crystal; space group; case; functional; volume [Å3/atom]; experiment
HgBa2As2; #36; -; PET-OMat-S (machine-learned potential); 33.7; -
strontium disulfide; #62; -; DFT (PBEsol); 26.6; -
ZnFe2RuC; #123; P = 15 GPa; MACE-MPA-0 (machine-learned potential); 10.9; -
chalcopyrite silver gallium disulfide; #122; +3.6% (100) biaxial strain; vdW-DF-C09; 21.9; unstrained AgGaS2 (I-42d): volume 21.30 Å³/atom (diffraction)